Q: What does HSE give for PdGeSe in P213?
A: The calculated Eg^dir is 0.65 eV.

Q: What does HSE give for SnCa3O in R-3m?
A: The calculated Eg^dir is 1.02 eV, the density ρ is 3.68 g/cm3 and the formation energy with respect to competing phases is 13 meV atom⁻¹.

Task: estimate the HSE result for TiBaSi3O9 in P-6c2.
Answer: calculated Eg^dir 5.06 eV

Task: estimate the HSE result for orthorhombic Ti2La2O7 in Cmc21.
Answer: calculated Eg^dir 4.62 eV
As measured, Ti2La2O7 (monoclinic perovskite, P21) has a band gap of 3.8 eV.

Q: What does HSE give for LuLi3F6 in C2/m?
A: The calculated Eg^dir is 9.62 eV.

Q: What does HSE give for Ga2OF2 in C2/c?
A: The calculated Eg^dir is 5.63 eV.

Task: estimate the HSE result for Hg2BaNaF5 in I4/mcm.
Answer: calculated Eg^dir 2.40 eV

Q: What does r2SCAN+rVV10 give for TiBr2 in P-3m1?
A: The calculated Eg^dir is 0.95 eV.

Task: estimate the HSE result for SnHgLi2Se4 in I-4.
Answer: calculated Eg^dir 2.16 eV, density ρ 5.08 g/cm3 and formation energy with respect to competing phases -17 meV atom⁻¹
In experiments on SnHgLi2Se4 (Pmn21), the band gap is 1.93 eV (single crystal) and the density is 5.219 g/cm³ (single crystal, calculated from X-ray cell).

Task: estimate the r²SCAN result for AgLuSe2 in R-3m.
Answer: calculated Eg^dir 2.60 eV

Task: estimate the HSE result for low-temperature orthorhombic NaCN in Pmmn.
Answer: calculated Eg^dir 7.09 eV, density ρ 1.67 g/cm3 and formation energy with respect to competing phases 186 meV atom⁻¹
As measured, NaCN (Fm-3m) has a density of 1.596 g/cm³.

Q: What does HSE give for NaNbSi2O7·3H2O in P1?
A: The calculated Eg^dir is 5.23 eV.

Task: estimate the HSE result for Zn2Te3O8 in C2/c.
Answer: calculated Eg^dir 4.83 eV, calculated band gap with SOC 4.80 eV, density ρ 5.41 g/cm3 and formation energy with respect to competing phases -12 meV atom⁻¹
In experiments on Zn2Te3O8 (C2/c), the band gap is 3.75 eV (single crystal, optical absorption).

Task: estimate the HSE result for CsCl-type AgCl.
Answer: calculated Eg^dir 3.68 eV
In experiments on AgCl (Fm-3m), the smallest direct gap is 5.15 eV (single crystal, direct transition at zone centre).

Q: What does HSE give for ZnAsP in I212121?
A: The calculated Eg^dir is 2.17 eV, the density ρ is 4.70 g/cm3 and the formation energy with respect to competing phases is 101 meV atom⁻¹.

Q: What does HSE give for WOBr3 in P42/mnm?
A: The calculated Eg^dir is 1.16 eV.

Task: estimate the HSE result for GeB2O5 in P3221.
Answer: calculated Eg^dir 7.17 eV

Task: estimate the HSE result for NaOH·H2O in Pc.
Answer: calculated Eg^dir 6.10 eV

Task: estimate the HSE result for Li2KSb in Pmmn.
Answer: calculated Eg^dir 1.48 eV, density ρ 2.64 g/cm3 and formation energy with respect to competing phases -14 meV atom⁻¹

Q: What does r²SCAN give for ordered Cd0.5Zn0.5Te in P-4m2?
A: The calculated Eg^dir is 1.35 eV.

Q: What does HSE give for TlGeSbTe3 in P3m1?
A: The calculated Eg^dir is 0.71 eV.

Q: What does HSE give for Be2HgS3 in Cmc21?
A: The calculated Eg^dir is 3.39 eV, the calculated band gap with SOC is 3.38 eV, the density ρ is 5.03 g/cm3 and the formation energy with respect to competing phases is 36 meV atom⁻¹.

Task: estimate the HSE result for Si3H6S in P1.
Answer: calculated Eg^dir 3.23 eV

Q: What does HSE give for ordered ZnSn0.5Ge0.5O3 in R3?
A: The calculated Eg^dir is 3.90 eV.

Task: estimate the HSE result for orthorhombic SiSe2 in Ibam.
Answer: calculated Eg^dir 2.93 eV

Q: What does HSE give for ScPb2SbO6 in R3?
A: The calculated Eg^dir is 4.37 eV, the density ρ is 5.89 g/cm3 and the formation energy with respect to competing phases is 15 meV atom⁻¹.

Q: What does HSE06+D3 give for SnSe2 in Pmc21?
A: The calculated Eg^dir is 1.44 eV, the density ρ is 5.32 g/cm3 and the formation energy with respect to competing phases is 101 meV atom⁻¹.
When SnSe2 (P-3m1) is measured, the smallest direct gap is 1.62 eV (optical measurement). When SnSe2 (trigonal, P-3m1) is measured, the density is 6.01 g/cm³.

Task: estimate the HSE result for BiTl5O4 in P2/m.
Answer: calculated Eg^dir 0.32 eV

Task: estimate the r2SCAN+U result for Li2AgFeF6 in R3.
Answer: calculated Eg^dir 2.23 eV

Q: What does HSE give for Bi3TlO4I2 in Amm2?
A: The calculated Eg^dir is 2.99 eV.

Q: What does r²SCAN give for Na2RbAs in Fm-3m?
A: The calculated Eg^dir is 1.12 eV.

Q: What does r²SCAN give for K3Sb2I7Br2 in C2?
A: The calculated Eg^dir is 1.87 eV.